inverse Heusler Mn<sub>2</sub>CoGa by HISS (remark: doubtful: the run may have ended in a false, metastable or unconverged electronic or spin state) => net magnetization 2.0 μ_B/atom [experiment: net moment 0.512 μB/atom (at 2 K, by magnetometry, on a single crystal)]
(110)-oriented IrNi<sub>3</sub> surface [P4/mmm], film thickness 5.5 Å by r2SCAN => net magnetization 0.8 μ_B/atom
(11-20)-oriented MnFe<sub>2</sub>Ni surface [P3m1], film thickness 6.1 Å by HSE12s => net magnetization 2.9 μ_B/atom
Co3In2O8 [C2/m] by PBEsol => net magnetization 0.1 μ_B/atom
(001)-oriented CoPt<sub>2</sub> surface [Cmcm], film thickness 5.7 Å by r2SCAN => net magnetization 1.0 μ_B/atom
Fe<sub>5</sub>Ni<sub>6</sub>Cu [Cmmm] by PBEsol => net magnetization 1.4 μ_B/atom
PdNi<sub>4</sub>, (110) film, film thickness ~9 Å, {100}-oriented with respect to the parent cubic axes, Fe in place of the outermost Pd by HSE06 (remark: doubtful: the run may have ended in a false, metastable or unconverged electronic or spin state) => net magnetization 1.0 μ_B/atom
CoPdSi [P4/nmm], (100) surface, 3.5 Å film by r2SCAN => net magnetization 0.5 μ_B/atom
(001)-oriented A15 Fe surface, film thickness 7.2 Å by PBEsol => net magnetization 2.4 μ_B/atom
(001)-oriented Fe<sub>6</sub>CoPd<sub>5</sub> surface [Immm], film thickness 5.6 Å by r2SCAN => net magnetization 1.9 μ_B/atom
Fe2PtAu, (110) film, about 8 Å thick by v2-sregTM => net magnetization 1.6 μ_B/atom
Gd<sub>2</sub>AgZn [P4/mmm] by N12 => net magnetization 3.4 μ_B/atom